DFT results

tetragonal YOCl by r2SCAN meta-GGA -> formation energy from the elements -3.43 eV/atom; vs experimental value: formation enthalpy -1005 kJ/mol (powder, 298 K, solution calorimetry in 4 N HCl)